Mg3HgAu2 (space group P4/mmm) / r2SCAN / density of states within about 0.2 eV of the Fermi level: 0.264 states/eV per atom
orthorhombic CaEuFe₄Si₄ (space group #65), -2% (010) biaxial strain / PBEsol+SOC / density of states within about 0.2 eV of the Fermi level: 1.311 states/eV per atom / largest spin moment on one atom: 6.312 μB / largest orbital moment on one atom, in size: 0.514 μB
Sc2GaSb (space group Cmcm) / r2SCAN / density of states within about 0.2 eV of the Fermi level: 0.425 states/eV per atom
hexagonal barium titanium selenide, under uniaxial strain of +1% in the [0001] direction / vdW-DF-cx (remark: doubtful) / density of states within about 0.2 eV of the Fermi level: 0.341 states/eV per atom
tetragonal Rb₂TlAlCl₆ (space group #123) / PBEsol / density of states within about 0.2 eV of the Fermi level: 0.108 states/eV per atom
orthorhombic ZrRu₃N₄ (space group #65) / revTPSS / density of states within about 0.2 eV of the Fermi level: 0.853 states/eV per atom
tetragonal BaPtIrSi₂ (space group #119) / PBEsol / density of states within about 0.2 eV of the Fermi level: 0.425 states/eV per atom
tetragonal NbVPt₆ (space group #123) / PBEsol / density of states within about 0.2 eV of the Fermi level: 0.955 states/eV per atom / spin polarisation near the Fermi level: 78.77 % / largest spin moment on one atom: 1.694 μB
monoclinic PtAuIn₃ (space group #10) / mBEEF / density of states within about 0.2 eV of the Fermi level: 0.292 states/eV per atom
h-ditungsten trinitride, under uniaxial strain of +2.4% in the [0001] direction / r2SCAN+D3(BJ) / density of states within about 0.2 eV of the Fermi level: 0.355 states/eV per atom / energy relative to the unstrained cell: 1.702 meV/atom / uniaxial stress, positive in tension: 1.829 GPa
monoclinic ordered Zr₀.₅Ti₀.₅S₀.₅Se₁.₅ (space group #6), under uniaxial strain of +0.5% in the [001] direction / LDA / density of states within about 0.2 eV of the Fermi level: 0.157 states/eV per atom
A15 Mo₃Ge, P = 4.5 GPa / r2SCAN / density of states within about 0.2 eV of the Fermi level: 0.489 states/eV per atom
VNi7 (space group Fm-3m), +1% biaxial strain in the (001) plane / SCAN+rVV10 (remark: doubtful) / density of states within about 0.2 eV of the Fermi level: 0.888 states/eV per atom / spin polarisation near the Fermi level: -78.70 % / largest spin moment on one atom: 0.965 μB
FePt5 (space group C2/m) / r2SCAN / density of states within about 0.2 eV of the Fermi level: 0.794 states/eV per atom / spin polarisation near the Fermi level: -14.42 % / largest spin moment on one atom: 3.413 μB
trigonal Mo₂IrO₆ (space group #164), P = 2.5 GPa / PBEsol (remark: not the ground state) / density of states within about 0.2 eV of the Fermi level: 0.343 states/eV per atom / spin polarisation near the Fermi level: -47.58 % / largest spin moment on one atom: 1.277 μB
Zr2VSi2 (space group P4/mbm) / revTPSS / density of states within about 0.2 eV of the Fermi level: 0.569 states/eV per atom
rhombohedral SrCaIrRh₃ (space group #160), +1% (11-20) biaxial strain / vdW-DF / density of states within about 0.2 eV of the Fermi level: 1.052 states/eV per atom
cubic Pt₇Pd (space group #225), P = 6 GPa / OFR2 / density of states within about 0.2 eV of the Fermi level: 1.789 states/eV per atom
tetragonal Co₅CuAl₄ (space group #123), P = 2.5 GPa / vdW-DF2 / density of states within about 0.2 eV of the Fermi level: 0.648 states/eV per atom / largest spin moment on one atom: 0.000 μB
orthorhombic NbMo₃C₄ (space group #42) / r2SCAN+rVV10 / density of states within about 0.2 eV of the Fermi level: 0.352 states/eV per atom
monoclinic Sc₂ZrTaN₄ (space group #10), under uniaxial strain of +2.25% in the [001] direction / PBEsol / density of states within about 0.2 eV of the Fermi level: 0.268 states/eV per atom / energy relative to the unstrained cell: 6.548 meV/atom / uniaxial stress, positive in tension: 8.514 GPa
tetragonal TiPt₂Al₅ (space group #139), under uniaxial strain of -1.2% in the [100] direction / MN12-L / density of states within about 0.2 eV of the Fermi level: 0.270 states/eV per atom
Hf4Mo (space group R-3m) / HSEsol / density of states within about 0.2 eV of the Fermi level: 0.513 states/eV per atom
tetragonal Cr₂FeGaN (space group #123), +2.4% (001) biaxial strain, out-of-plane dimension fixed / r2SCAN / density of states within about 0.2 eV of the Fermi level: 0.680 states/eV per atom / spin polarisation near the Fermi level: 33.50 % / largest spin moment on one atom: 2.743 μB / orbital moment of the most magnetic element: 0.073 μB / energy relative to the unstrained cell: 22.87 meV/atom / mean in-plane stress, positive in tension: 5.271 GPa
V2GaC (space group P63/mmc), +0.5% uniaxial strain along [1-100] / HSE06 / density of states within about 0.2 eV of the Fermi level: 0.432 states/eV per atom
orthorhombic PtNO₂F₆ (space group #65), under uniaxial strain of -0.8% in the [010] direction / LDA / density of states within about 0.2 eV of the Fermi level: 0.727 states/eV per atom / spin polarisation near the Fermi level: -55.87 % / largest spin moment on one atom: 0.418 μB
La2Pt4InSi3 (space group P-4m2) / r2SCAN (remark: doubtful) / density of states within about 0.2 eV of the Fermi level: 0.457 states/eV per atom
Ni3N (space group P6322), +1% uniaxial strain along [1-100], other dimensions held / r2SCAN / density of states within about 0.2 eV of the Fermi level: 0.576 states/eV per atom / energy relative to the unstrained cell: 0.946 meV/atom / uniaxial stress, positive in tension: 3.050 GPa
cubic CsFeO₂ / LDA (VWN) (remark: not the ground state) / density of states within about 0.2 eV of the Fermi level: 0.921 states/eV per atom / spin polarisation near the Fermi level: -4.35 % / largest spin moment on one atom: 2.956 μB; vs lab value: CsFeO2 (Pbca): ordered moment = 3.9 μB (for Fe, neutron powder diffraction)
orthorhombic NbTiSe₄ (space group #65) / r2SCAN+rVV10 / density of states within about 0.2 eV of the Fermi level: 0.542 states/eV per atom
hexagonal Mg₃La₃NiPd₂ (space group #189) / r2SCAN+SOC / density of states within about 0.2 eV of the Fermi level: 0.740 states/eV per atom
trigonal HgSiSe (space group #156), P = 1 GPa / HSE06 / density of states within about 0.2 eV of the Fermi level: 0.235 states/eV per atom / mean Fermi velocity: 8.007 10⁵ m/s